With r2SCAN+rVV10, we obtain for Co9Ag in Amm2 a magnetic moment per atom of 1.63 μB/atom. With r2SCAN+SOC, we obtain for molybdenum monocarbide in #216 a volume of 12.8 A^3/atom. Calculations on dinickel germanide in #62 with DFT (PBEsol) yield a computed E_gap of 0.00 eV. With rigid-ion Morse (force field), we obtain for O6SnSr2Ti in #123 (pressurized to 6 GPa) (remark: without LO-TO splitting) a highest phonon wavenumber at q = 0 (without LO–TO splitting) of 837 1/cm. Calculations on CdS2Te2Zn3 in #115 (+0.8% (001) biaxial strain) with DFT-LDA yield a volume of 24.5 A^3/atom. With DFT-LDA, we obtain for titanium carbide in #225 (using the VC cell parameters) a density of states within about 0.2 eV of the Fermi energy of 0.141 states/eV per atom. Calculations on HfN6Ti5 in #2 with r2SCAN meta-GGA yield a density of states within about 0.4 eV of the Fermi energy of 0.390 states/eV per atom. Calculations on Ba2PbZrO6 in P4/mmm with DFT (PBEsol) yield a computed E_gap of 1.53 eV. Calculations on GeSiO4 in Cc (-1.6% biaxial strain in the (001) plane) with DFT (PBE) yield a volume of 15.7 A^3/atom. Calculations on CoFe2MnNi8 in #25 (uniaxial strain ε = +2.4% along [010]) with DFT (PBE) yield a distance from Co to its farthest first-shell neighbor of 2.577 angstrom and an average transverse strain of -0.775 %. Calculations on an atomically thin sheet of SSeSn (using the MoSSe cell parameters) with DFT (PBEsol) yield a ⟨dNN⟩ of 2.622 angstrom, a distance between the outermost atomic planes of 3.853 angstrom and an average of the 6 shortest interatomic distances from the Sn site of 2.675 angstrom. Calculations on tungsten trioxide in #221 with DFT (PBEsol) (remark: without LO-TO splitting) yield a highest phonon wavenumber at q = 0 (without LO–TO splitting) of 564 1/cm. With DFT (PBEsol), we obtain for AlGaInSb3 in #44 (+1% (100) biaxial strain) a distance from Al to its farthest first-shell neighbor of 2.690 angstrom and a strain along the (100) plane normal of -0.615 %. With DFT (PBE), we obtain for CdGeO6V2 in #146 a density of 5.200 g/cc, a ⟨dNN⟩ of 1.924 angstrom, an a-axis lattice constant of 5.069 angstrom, a cell length c of 16.49 angstrom and a d_avg (V site to first-shell neighbours) of 1.919 angstrom. Calculations on InGaP2 in P3m1 (-1.6% biaxial strain in the (0001) plane) with DFT (PBE) yield an a-axis lattice constant of 3.977 angstrom, a cell length c of 6.723 angstrom, a density of 4.445 g/cc, a ⟨dNN⟩ of 2.422 angstrom, a minimum first-shell distance around P of 2.381 angstrom and a distance from P to its farthest first-shell neighbor of 2.574 angstrom. With revPBE+D3(BJ), we obtain for trigonal Te in P3121 (+1.5% biaxial strain in the (10-10) plane) (remark: without LO-TO splitting) a highest phonon wavenumber at q = 0 (without LO–TO splitting) of 125 1/cm. Experimentally, unstrained Te (P3221) has a highest zone-centre phonon of 141 cm⁻¹ (Raman at room temperature). Calculations on an atomically thin sheet of molybdenum ditelluride with HSE06 hybrid DFT yield a computed minimum direct energy gap of 1.809 eV. Calculations on NaLiSiH6 in F-43m with PBEsol+D3(BJ) (remark: without LO-TO splitting) yield a highest phonon wavenumber at q = 0 (without LO–TO splitting) of 1978 1/cm. With DFT (PBE), we obtain for CsCl-type RbI in Pm-3m a density of 3.906 g/cc, a ⟨dNN⟩ of 3.885 angstrom, an a-axis lattice constant of 4.486 angstrom and an average of the 8 shortest interatomic distances from the Rb site of 3.885 angstrom. Measurements on RbI (cubic, Fm-3m) find a density of 3.55 g/cm³ (298 K). Calculations on Ni3Sb2Sn2 in #8 (+3% (001) biaxial strain) with DFT (PBEsol) yield a distance from Ni to its farthest first-shell neighbor of 2.878 angstrom and a strain along the (001) plane normal of -2.559 %. Calculations on r-BN in R3m with rVV10 yield an a-axis lattice constant of 2.516 angstrom, a density of 2.268 g/cc, a ⟨dNN⟩ of 1.453 angstrom and a min. NN distance for B of 1.453 angstrom. Measurements on it find a = 2.504, c = 10 Å (r-BN, 298 K, X-ray structural analysis) and a density of 2.25 g/cm³ (rhombohedral). Calculations on nickel digermanide in #64 (+2% (001) biaxial strain, out-of-plane dimension fixed) with r2SCAN meta-GGA (remark: doubtful) yield an E_strain of 9.668 meV/atom. With PBE0@PBE, we obtain for BeCd2Se4Zn in #6 (+1.5% (100) biaxial strain, out-of-plane dimension fixed) a computed minimum direct energy gap of 2.485 eV. Calculations on Th2ZnN3 in Immm with MACE-MPA-0 (machine-learned potential) yield an E_form of -1.22 eV per atom. Calculations on an atomically thin sheet of MoO6W (biaxial strain ε∥ = +1.6%) with PET-OMat-S (machine-learned potential) yield an E_strain of 6.587 meV/atom and an avg. in-plane σ2D (tension > 0) of 3.517 N/m. Calculations on Al4Te2SeS in Cm with PET-OMAD-S+D3(BJ) (machine-learned potential) yield a B0 of 34 GPa. Calculations on FeLaO6Sc2 in #146 with PET-OMat-S (machine-learned potential) yield an elastic tensor component C44 of 55.84 GPa, a Hill-averaged Poisson ratio of 0.319, a polycrystalline P-wave velocity of 6.719 km s⁻¹, a transverse wave speed cT in a polycrystalline solid of 3.463 km s⁻¹ and a ΘD (elastic) of 494.8 K. With DFT (PBE), we obtain for an atomically thin sheet of HfSSe (biaxial strain ε∥ = +2.4%) (remark: doubtful) an ionisation energy of 6.08 eV. With DFT-LDA, we obtain for wurtzite indium arsenide a lowest zone-center optical phonon frequency (negative if imaginary) of 37.42 1/cm. With DFT (PBEsol), we obtain for GdNi5 in #191 (uniaxial strain ε = -1.5% along [11-20]) a magnetic moment per atom of 1.37 μB/atom. As measured, unstrained GdNi5 (CaCu5 type, P6/mmm) has a saturation moment per atom of 1.13 μB (saturation moment per rare earth ion, Ni non-magnetic). With DFT (PBEsol), we obtain for HfN6Nb5 in #187 a volume of 10.6 A^3/atom. With PET-OMAD-S (machine-learned potential), we obtain for LiNaNbO6Ta in #146 (-1.5% (11-20) biaxial strain) an E_strain of 3.941 meV/atom and an average in-plane stress (σxx + σyy)/2 (tensile > 0) of -3.807 GPa.